Computed values

1. tetragonal Eu2O2Te (I4/mmm): the free ion's multiplets μ_eff (free f ion, 300 K) 3.1 μ_B
2. ScRhTe (F-43m): HSE06 computed minimum vertical gap between the valence and conduction bands 1.00 eV
3. hexagonal Nb3Ni3Si2B (P-62m): PBE mean atomic volume 12.9 Å^3/atom
4. CrB-type MnB: PBE largest site-resolved magnetic moment 1.72 μ_B, magnetization 1.22 T, magnitude of the spin polarisation of the Fermi-level density of states 4 %, energy by which FM order is favored over the best competing order 24 meV per magnetic atom; vs experiment: saturation moment per atom 0.77 μB (10 K, vibrating-sample magnetometry)